DFT results

We ran AM05 on BaLaMg4 in F-43m, #216 and found that its formation energy is -0.07 eV/atom. When Cs2F6Hf in Fm-3m, #225 is calculated with DFT-PBEsol, the formation energy is -3.47 eV/atom. We ran r2SCAN+rVV10 on Au2BaIn in R-3m, #166 and found that its formation energy is -0.61 eV/atom. When NaLuPo2 in R-3m is calculated with LDA+SOC (remark: doubtful: it includes the strain energy of another functional's geometry), the formation energy is -0.84 eV/atom. When Pb5SSe3Te in R3m, #160 is calculated with N12 (remark: doubtful: it includes the strain energy of another functional's geometry), the formation energy is -0.42 eV/atom. We ran AM05 on N4V3W in P3m1, #156 (remark: doubtful: it includes the strain energy of another functional's geometry) and found that its formation energy is -0.70 eV/atom. When Ga2La2O2SSe3 in Pmc21, #26 is calculated with DFT (LDA) (remark: doubtful: it includes the strain energy of another functional's geometry), the formation energy is -1.93 eV/atom. We ran PET-OMat-S (machine-learned potential) on In2STe2 in Imm2 and found that its formation energy is -0.39 eV/atom. When BSi2As in I-42d is calculated with DFT-r2SCAN, the formation energy is -0.10 eV/atom. When Pb3Hg3Se5Te in P3m1 is calculated with DFT (LDA), the formation energy is -0.18 eV/atom. When CrFe2ScN in P4/mmm is calculated with DFT-PBEsol, the formation energy is -0.34 eV/atom. When GeInLa in C2/m, #12 is calculated with r2SCAN+D3(BJ) (remark: doubtful: it includes the strain energy of another functional's geometry), the formation energy is -0.70 eV/atom. We ran MACE-MPA-0 (machine-learned potential) on Al2FeNi in P4/mmm, #123 and found that its formation energy is -0.52 eV/atom. As measured, AlFe0.5Ni0.5 (alloy, Pm-3m) has a formation enthalpy of -89 kJ/mol (high-temperature direct synthesis calorimetry). When Al3BaZn in I4mm, #107 is calculated with DFT-HSE06, the formation energy is -0.28 eV/atom. We ran WC on Al3CoTa2 in R-3m, #166 and found that its formation energy is -0.40 eV/atom. When Ba2O6PdTi in Fm-3m, #225 is calculated with DFT-r2SCAN, the formation energy is -2.54 eV/atom.